Q: What does DFT (PBEsol) give for a Ge substitutional on In (Ge$_\text{In}$) in tetragonal CuIn$_{2}$S$_{4}$ [No. 141] (1 in 8)?
A: The lattice constant a is 7.346 Å, the lattice constant c is 10.39 Å, the average distance from the dopant site to its 6 nearest neighbors is 2.454 Å and the ΔV$_{atom}$/V$_{atom}$ is -1.532 %.

Task: estimate the PET-OMAD-S (machine-learned potential) result for Sn4S6TeSe [R3m].
Answer: isotropic shear modulus μ (Hill approximation) 24.48 GPa, Hill-averaged Young's modulus 60.07 GPa, maximum zone-centre phonon frequency ω$_{max}$ of the modelled cell 295.8 cm⁻¹ and excess enthalpy over a mechanical mixture of R$\bar{3}$m Sn$_{2}$S$_{3}$Se and R$\bar{3}$m Sn$_{2}$S$_{3}$Te 1.760 meV/atom

Q: What does DFT (PBE) give for a S substitutional on Se (S$_\text{Se}$) in rhombohedral thallium arsenic selenide [No. 160] (1 in 12)?
A: The theoretical maximum bandgap in the neighbourhood of the Fermi energy is 0.929 eV and the theoretical energy gap between occupied and unoccupied states is 0.929 eV.
Experimentally, undoped Tl3AsSe3 (R3m) has a band gap of 1.3 eV.

Task: estimate the DFT (PBEsol) result for the (110) surface of CsNaAu2 [P4/mmm] (8.3 Å film).
Answer: theoretical bandgap 0.00 eV

Task: estimate the HSE06@PBE result for orthorhombic gallium phosphate [No. 20].
Answer: theoretical lowest direct bandgap 6.711 eV
When GaPO4 (P3121) is measured, the band gap is 7.1 eV.

Task: estimate the r2SCAN meta-GGA result for the (1 1 0) chalcopyrite magnesium germanium arsenide surface (10.6 Å film).
Answer: E$_{vac}$ − E$_{CBM}$ 4.33 eV

Task: estimate the PBE+D3(BJ) result for the neutral H interstitial (H$_\text{i}$) in tetragonal cesium silver indium bromide [No. 139] (30-atom cell, from the pure elements) (remark: doubtful: it includes the strain energy of another functional's geometry).
Answer: E$_{f}$ 0.80 eV

Q: What does revPBE give for the (11$\bar{2}$0) rhombohedral ordered SnSe$_{0.5}$Te$_{0.5}$ surface [No. 166] (8.7 Å film)?
A: The E$_{vac}$ − E$_{CBM}$ is 3.77 eV.